| Compound | Space group | Case | Method | Theoretical band gap [eV] | expt. |
|---|---|---|---|---|---|
| GeSi2O6 | C2 | +2% biaxial strain in the (001) plane | PBEsol | 4.45 | - |
| Nb3AlN4 | P-6m2, No. 187 | - | PBE | 0.00 | - |
| ordered AlP0.5As0.5 | P3m1, No. 156 | - | r2SCAN | 1.62 | - |
| InGaN2 | R-3m | at 4 GPa | HSE06@PBE | 1.68 | In0.5Ga0.5N (alloy, wurtzite, P63mc): band gap 1.75 eV (film, 295 K, optical absorption) |
| La2MgSnO6 | P4/mmm | - | PBEsol | 2.99 | - |
| Hf2TiO6 | P-3m1, No. 164 | - | PBEsol | 1.85 | - |
| RuNiAl2 | P4/mmm, No. 123 | biaxially strained by -2% in the (001) plane | PBEsol | 0.00 | - |
| ordered W0.25Mo0.75S2 | P-6m2, No. 187 | uniaxial [11-20] strain of +1.5% | GW (G0W0 from PBE) | 1.26 | - |
| Cu3PTe4 | I-42m, No. 121 | biaxially strained by +2% in the (100) plane, cell otherwise fixed | r2SCAN | 0.00 | - |
| W3GeSi5 | Fmm2, No. 42 | - | LAK | 0.00 | - |
| HfO2 | Pca21 | - | PBEsol | 4.33 | HfO2 (phase not stated): band gap 5.8 eV (approximate) |
| In2GaAlO6 | P-6m2, No. 187 | biaxially strained by +0.5% in the (0001) plane | HSE06@PBE | 3.40 | - |
| TaSbS5 | Amm2 | - | vdW-DF-cx | 0.00 | - |
| MnSe2 | Pa-3 | - | HSE03 | 0.00 | - |
| ordered Sn0.5Si0.5C | P63mc, No. 186 | uniaxial [0001] strain of -1% | GW (G0W0 from PBE) | 1.77 | - |
| TiTaO4 | I-4m2, No. 119 | uniaxial [100] strain of +1% | PBE | 0.00 | - |
| Ga2Al4As3Sb3 | Cm, No. 8 | - | LDA | 0.43 | - |
| In2Te5 | I4/m, No. 87 | - | r2SCAN | 1.35 | - |
| GaAlO3 | Cm, No. 8 | - | r2SCAN | 3.99 | GaAlO3 (alloy, R-3c): band gap 6.45 eV (film, XPS energy-loss onset) |
| Ga3P2As | F222, No. 22 | - | HSE06@PBE | 1.82 | - |
| SnGe2O6 | C222, No. 21 | - | PBE | 2.38 | - |
| NbNO | I41md, No. 109 | - | HSE06@PBE | 2.43 | NbNO (P21/c): band gap 2.1 eV (film) |
| Ga2Al3P5 | I-4m2 | at 6 GPa | HSE06 | 2.16 | - |
| LuYAl2O6 | R32, No. 155 | biaxially strained by +2% in the (0001) plane | MS2 | 5.18 | - |
| KAlF4 | I-4m2, No. 119 | - | HSE06+D3(BJ)-ATM | 8.61 | - |
| Ba2ZrTiO6 | Fm-3m, No. 225 | - | TASK | 3.28 | Ba2ZrTiO6 (alloy, Pm-3m): band gap 3.3 eV (diffuse reflectance) |
| Pt4Zn3Ge3 | P2/m, No. 10 | - | LDA | 0.00 | - |
| Y3Si6N11 | P4bm, No. 100 | uniaxial [001] strain of -2% | mBJ | 4.06 | - |
| alpha-cristobalite SiO2 | - | biaxially strained by +1% in the (100) plane | PW91 | 5.56 | unstrained SiO2 (phase not stated): band gap 9.0 eV (300 K) |
| calcite-type ScBO3 | - | - | GW (G0W0 from PBE) | 7.05 | - |
| MgO | F-43m | - | GW (G0W0 from PBE) | 5.99 | MgO (Fm-3m): band gap 7.8 eV |
| InAlAsP | Pmm2 | +2% uniaxial strain along [100] | GW (G0W0 from PBE) | 1.54 | - |